Calculated properties

When TiTa4CN4 in P3m1, trigonal is calculated with HSE, the near-Fermi-level density of states (DOS, window half-width ≈ 0.2 eV) is 0.184 states/eV per atom, the near-EF spin polarization is 20.76 % and the highest spin moment of any atom is 0.524 μ_B. When NiAgRuTa in Pmmm, orthorhombic is calculated with GGA-PBEsol, the lowest zone-centre optic mode frequency (negative when imaginary) is 102.2 cm⁻¹, the λe-ph is 0.091 and the electronic MFP λe (T = 300 K) is 32.32 nm. When Co4W2NbZrTa4 in Amm2, orthorhombic (+1.5% (001) biaxial strain) is calculated with LDA, the near-Fermi-level density of states (DOS, window half-width ≈ 0.4 eV) is 0.965 states/eV per atom. We ran r2SCAN+D3(BJ) on NaKCsAs in P-3m1, trigonal (remark: doubtful: it includes the strain energy of another functional's geometry) and found that its formation energy per atom is -0.50 eV atom⁻¹. When delafossite silver indium oxide (+1.6% (11-20) biaxial strain) is calculated with PBEsol+D3(BJ), the volume is 14.8 Å3/atom. Measurements on unstrained AgInO2 (R-3m) find a volume of 14.63 Å³/atom (diffraction). When ZnCaF5 in C2/c, monoclinic is calculated with GGA-PBEsol, the lowest zone-centre optic mode frequency (negative when imaginary) is 34.49 cm⁻¹. When Al2In3P3Sb2 in R3m, rhombohedral (using the In3Al2P3As2 cell parameters) is calculated with r²SCAN, the calculated band gap is 0.20 eV. We ran r2SCAN+D3(BJ) on Al3Ru2 in P-3m1, trigonal and found that its volume is 15.1 Å3/atom. We ran HSE06+D3(BJ) on Sc3LuC2F4 in Cm, monoclinic (remark: doubtful) and found that its harmonic mean of the directional hole effective masses is 0.956 m_0. We ran rSCAN on Cu2Ru in P-3m1, trigonal and found that its near-Fermi-level density of states (DOS, window half-width ≈ 0.2 eV) is 0.790 states/eV per atom and its avg. Fermi velocity vF is 4.485 10⁵ m/s. We ran HSE on ordered Cd0.5Zn0.5S in P-4m2, tetragonal (at p = 1.5 GPa) and found that its calculated smallest valence-to-conduction band gap at the same k-point is 2.630 eV. When Ba2Sb2O7 in Imma, orthorhombic is calculated with HSE, the lowest zone-centre optic mode frequency (negative when imaginary) is 38.18 cm⁻¹. When KAgMgSeS in P-1 is calculated with GGA-PBEsol, the Hill shear modulus is 6.87 GPa, the polycrystalline Young's modulus (Hill) is 18.36 GPa, the isotropic Poisson ratio (VRH) is 0.337, the polycrystalline longitudinal elastic wave velocity vl is 2.771 km s⁻¹ and the transverse acoustic velocity vT in polycrystalline form is 1.375 km s⁻¹. We ran GGA-PBEsol on SnCsF2Br in Cm, monoclinic and found that its bulk modulus K is 10 GPa. We ran PBEsol+SOC on dimanganese arsenide in P4/nmm, tetragonal (using the Mn2Sb cell parameters) and found that its near-Fermi-level density of states (DOS, window half-width ≈ 0.2 eV) is 0.828 states/eV per atom, its highest spin moment of any atom is 3.438 μ_B and its largest magnitude of the atomic orbital moment μL is 0.028 μ_B. When unstrained Mn2As (tetragonal, P4/nmm) is measured, the ordered moment is 3.5 μB (for Mn, 290 K, Mn II site). When W2NiCoAs4 in P-3m1, trigonal is calculated with GGA-PBEsol, the elastic stiffness constant C33 is 335.0 GPa, the elastic stiffness constant C44 is 148.1 GPa, the isotropic Poisson ratio (VRH) is 0.274, the polycrystalline longitudinal elastic wave velocity vl is 5.462 km s⁻¹, the transverse acoustic velocity vT in polycrystalline form is 3.049 km s⁻¹ and the Debye temperature from elastic constants is 412.2 K. We ran HSE on Al5Ag in P-62m, hexagonal and found that its formation energy per atom is 0.08 eV atom⁻¹. We ran rVV10 on LaSbS2F2 in Pmn21, orthorhombic and found that its formation energy per atom is -2.30 eV atom⁻¹. We ran N12 on MgCN2 in P63/mmc and found that its volume is 10.6 Å3/atom. We ran GGA-PBEsol on CdLiNaSiS2Se2 in P1, triclinic and found that its electron effective mass m* is 0.23 m_0. When Y2SbSe in P4/mmm, tetragonal is calculated with r²SCAN, the formation energy per atom is -1.72 eV atom⁻¹. When AlGa2B2P5 in R3m, rhombohedral is calculated with vdW-DF-cx, the formation energy per atom is -0.22 eV atom⁻¹. We ran r²SCAN on SnSr4As in Cmcm, orthorhombic and found that its formation energy per atom is -0.81 eV atom⁻¹. We ran GGA-PBEsol on cubic perovskite NbBaO3 and found that its near-Fermi-level density of states (DOS, window half-width ≈ 0.4 eV) is 0.243 states/eV per atom, its Hill shear modulus is 97.89 GPa, its polycrystalline Young's modulus (Hill) is 250.1 GPa, its elastic stiffness constant C11 is 358.5 GPa, its elastic stiffness constant C12 is 101.8 GPa and its elastic stiffness constant C44 is 81.58 GPa.